compound & symmetry & system & theory & remark & result & experimental value \\
\hline
SnSi$_{3}$CGe$_{3}$ & P3m1 & - & DFT-r2SCAN & - & volume 19.9 Å³/atom & - \\
Sb$_{8}$Se$_{9}$ & R$\bar{3}$m & under biaxial strain of +2% in the (0001) plane, other dimensions fixed & r²SCAN+D3(BJ) & - & mean distance to the nearest neighbour 2.859 Å; shortest distance from Se to its first shell of neighbours 2.811 Å; longest distance from Se to its first shell of neighbours 3.024 Å & - \\
Ga$_{3}$ZnTi$_{2}$ & Cmmm & uniaxial ε_[100] = -1.5%, ε$_{⊥}$ = 0 & DFT-r2SCAN & - & density of states within about 0.2 eV of the Fermi level 0.397 states/eV per atom; energy relative to the unstrained cell 2.423 meV/atom; uniaxial stress, positive in tension -3.437 GPa & - \\
O4 Pb1 Pt1 & P2/m, no. 10 & using the SnPtO$_{4}$ cell parameters & DFT-PBEsol & - & shear modulus (Hill average) 54.71 GPa; Young's modulus (Hill average) 150.7 GPa; Poisson's ratio (Hill average) 0.377; longitudinal speed of sound in a polycrystal 4.967 km/s; transverse speed of sound in a polycrystal 2.205 km/s & - \\
AgCaSb & P$\bar{6}$m2 & - & DFT (LDA) & - & calculated band gap 0.00 eV & - \\
Pb$_{4}$MgSSe$_{4}$ & I4/m & - & AM05 & - & mean electron effective mass 0.20 m_e & - \\
Ga6AlInAs7Sb & Cm & -1.5% uniaxial strain along [001] & PET-OMat-S (machine-learned potential) & - & energy relative to the unstrained cell 1.560 meV/atom; uniaxial stress, positive in tension -1.334 GPa & - \\
ZrVCN & R3m & [0001] axis strained uniaxially by +1% & DFT (LDA) & - & density of states within about 0.2 eV of the Fermi level 0.452 states/eV per atom; mean Fermi velocity 3.922 10⁵ m/s & - \\
GaIrRuMn & R3m & - & SevenNet-l3i5 (machine-learned potential) & - & formation energy -0.36 eV/atom & - \\
Mo4Au3O12 & Im-3 & +1% biaxial strain in the (001) plane & PET-OMat-S (machine-learned potential) & - & volume 12.7 Å³/atom & - \\
B19 AuTi & - & under 7.5 GPa & MACE-MPA-0 (machine-learned potential) & - & volume 16.2 Å³/atom & AuTi (Pm-3m) at ambient pressure: volume 17.23 Å³/atom (diffraction) \\
Ca$_{3}$SeO$_{6}$ & R$\bar{3}$ & - & WC & - & calculated band gap 2.22 eV & - \\
ZrAl$_{4}$GeO$_{10}$ & Amm2 & - & rigid-ion Morse (force field) & - & lowest optical phonon at the zone centre (negative if imaginary) 104.8 cm⁻¹ & - \\
CuYGeS$_{3}$ & P2$_{1}$/m & - & DFT (LDA) & doubtful: it includes the strain energy of another functional's geometry & formation energy -1.08 eV/atom & - \\
Co$_{2}$AsO$_{6}$ & P$\bar{3}$1m & - & DFT (LDA) & doubtful: it includes the strain energy of another functional's geometry & formation energy -1.37 eV/atom & - \\
L12 Co$_{3}$Ti & - & [111] axis strained uniaxially by +1.6% & PBEsol+DMFT & - & largest lasting moment of a d shell in the paramagnet 0.348 μB; largest instantaneous moment of a d shell 1.617 μB; mass enhancement of the quasiparticles 1.650 & - \\
Li$_{2}$Ba$_{2}$AsBi & P$\bar{6}$m2 & lattice fixed to that of Li$_{2}$Ba$_{2}$SbBi & mBJ & - & hole mass (harmonic mean over directions) 0.320 m_e & - \\
GaCoCr$_{4}$S$_{8}$ & F$\bar{4}$3m & - & DFT-r2SCAN & - & calculated band gap 0.23 eV & - \\
Ru$_{2}$Mo & C2/m & [100] axis strained uniaxially by +1% & AM05 & - & density of states within about 0.2 eV of the Fermi level 0.833 states/eV per atom; energy relative to the unstrained cell 1.905 meV/atom; uniaxial stress, positive in tension 4.314 GPa & - \\
MnRb$_{2}$F$_{4}$ & Fmmm & - & MACE-MPA-0+D3(BJ) (machine-learned potential) & - & volume 18.6 Å³/atom & - \\
PdCeAs$_{2}$ & P4/nmm & - & DFT-PBEsol & - & density of states within about 0.2 eV of the Fermi level 0.927 states/eV per atom & - \\
MgNi$_{5}$As & P4/mmm & - & DFT-PBEsol & - & volume 12.2 Å³/atom & - \\
W$_{3}$V$_{5}$ & P4/mmm & - & DFT-r2SCAN & - & density of states within about 0.2 eV of the Fermi level 1.097 states/eV per atom & - \\
CdO & Fm$\bar{3}$m & uniaxial ε_[001] = +2.25%, ε$_{⊥}$ = 0 & DFT-PBEsol & without LO-TO splitting & highest zone-center phonon frequency 261 cm-1 & unstrained CdO (rocksalt, Fm-3m): highest zone-centre phonon 262 cm⁻¹ (infrared measurements) \\
CoRb$_{3}$H$_{6}$ & Fm$\bar{3}$m & - & B1WC & - & calculated band gap 3.98 eV & - \\
Bi$_{2}$AlS$_{4}$I & C2/m, no. 12 & +2% biaxial strain in (001), no Poisson relaxation & DFT-HSE06 & - & onset of strong absorption (10 per μm) 2.937 eV; reflectance at 589 nm 27.70 %; refractive index at 589 nm 3.222; extinction coefficient at 589 nm 0.023; refractive index at 193 nm 1.244; extinction coefficient at 193 nm 1.579 & - \\
ordered Cs$_{0.5}$K$_{0.5}$CaAs & P4mm & - & WC & - & mean electron effective mass 0.22 m_e & - \\
CoMgIn3 & Pm-3m & - & PET-OMat-S (machine-learned potential) & - & formation energy 0.08 eV/atom & - \\
Ta3NbRu3Co & Amm2 & +3% shear strain between [100] and [001] & PET-OMat-S (machine-learned potential) & - & energy relative to the unstrained cell 2.274 meV/atom; shear stress 1.525 GPa & - \\
NiCo$_{2}$Fe$_{3}$Mn$_{6}$ & Cm & Cm ordering, 67% unlike pairs & DFT-r2SCAN & - & calculated band gap 0.00 eV & - \\
Ga$_{2}$ZnBaGe & I$\bar{4}$m2 & - & DFT-r2SCAN & - & density 6.206 g/cm³; mean distance to the nearest neighbour 2.800 Å; lattice constant a 4.578 Å; lattice constant c 10.59 Å; mean distance from the Ge site to its 4 nearest neighbours 2.656 Å & - \\
CoCr2SnO6 & R3 & - & DFT-r2SCAN & - & net magnetic moment 0.30 μB/atom & - \\